- Sn2GeSi (space group P3m1): PBE volume 29 Å³/atom
- V6OsGe (space group Pm-3), Sb at the Ge position (Sb_Ge), 1 in 4: PBE density of states within about 0.4 eV of the Fermi level 0.929 states/eV per atom
- BAs (space group P-6m2), sheet, 1 layer: LDA electron affinity 4.3 eV
- AlTaO4 (space group C2/m), (110) surface plane, 10.9 Å film: LAK ionization potential 7.3 eV
- In2Ga4P3As3 (space group P1): PET-OMat-S (machine-learned potential) elastic Debye temperature 315.6 K
- Nb2AsP (space group Imm2), (010) surface plane, 5.1 Å film: PW91 density of states within about 0.2 eV of the Fermi level 0.901 states/eV per atom
- ZrSiO4 (space group P2): rigid-ion Morse (force field) volume 17 Å³/atom [measured: ZrSiO4 (I41/amd): volume 10.86 Å³/atom (diffraction)]
- InBr (space group Cmcm), sheet, 2 layers: SCAN ionization potential 4.7 eV
- InGaS3 (space group P1), Pb at the In position (Pb_In) (4-fold site), 1 in 6: PBE+D3 (remark: doubtful: the moment doesn't fit the electron count, so bands are partly filled on this k-mesh) net spin moment of the cell 0.665 μB, largest spin moment on one atom 0.141 μB
- Al3N2As (space group P3m1), (11-20) surface plane, 8.2 Å film: PBE ionization potential 4.0 eV
- NaSn2 (space group C2/m), neutral Sn vacancy (site 5 of 5), 24-atom cell, Na-rich: PET-MAD-S 1.6 (machine-learned potential) formation energy 0.9 eV
- zinc-blende CuCl (space group F-43m), (110) surface, 5.8 Å film: PBE (remark: doubtful: the cells may differ in a second way, such as a distortion that only some of them made, so their differences needn't come from the stated change) mean distance to the nearest neighbour 2.259 Å, distance between the film's outermost nuclei 4.341 Å, shortest distance between two atoms 2.233 Å
- lautite (CuAsS), (001) surface plane, 5.4 Å film: r2SCAN (remark: doubtful) work function 4.9 eV
- CdZn3S4 (space group P3m1), In substituting for Cd, 1 in 4: PBE lattice constant a 3.918 Å, lattice constant c 13.11 Å, mean distance from the doped site to its 4 nearest neighbours 2.603 Å, change in volume per atom 1.030 %
- Ge3SiO8 (space group Immm), neutral missing O atom (V_O) (site 3 of 3), 36-atom cell, from the pure elements: SCAN (remark: doubtful: it includes the strain energy of another functional's geometry) formation energy 5.1 eV
- Ge2Si3 (space group C2/m), (001) surface, 10.6 Å film, hydrogen-capped: PBE0@PBE electron affinity 3.0 eV
- anatase TiO2 (space group I41/amd), (110) surface, 8.0 Å film: PBE (remark: doubtful: it includes the strain energy of another functional's geometry) surface energy 1.0 J/m2 [measured: TiO2 (anatase, I41/amd): mean surface energy 0.7 J/m²]
- Hf2ZrSe6 (space group P-3m1), I at the Se position (I_Se) (site 2 of 3), 1 in 24: PBE (remark: doubtful) net spin moment of the cell 0.050 μB, largest spin moment on one atom 0.015 μB
- Mg2GeHfO6 (space group R3), neutral missing Ge atom (V_Ge), 40-atom cell, from the pure elements: r2SCAN formation energy 11.0 eV
- InGaS2 (space group P63mc), sheet, 3 layers: PBE+D3(BJ) cleavage energy 0.3 J/m2
- Hf2GeSiO8 (space group I-4): SevenNet-l3i5+D3(BJ) (machine-learned potential) volume 10 Å³/atom
- GaAlN2, (11-20) film, about 8 Å thick, with Sc for the outermost Al: GLLB-SC computed smallest direct gap 4.227 eV
- CoCu2Al (space group P4mm), Au substituting for Cu (next to 2 Al, 4 Co and 8 Cu), 1 in 16: PBEsol density of states within about 0.4 eV of the Fermi level 0.566 states/eV per atom, spin polarisation near the Fermi level -3.87 %, net spin moment of the cell 1.974 μB, largest spin moment on one atom 0.273 μB
- KO3Br (space group R3m), (11-20) surface plane, 12.1 Å film: r2SCAN (remark: doubtful: it includes the strain energy of another functional's geometry) surface energy 0.2 J/m2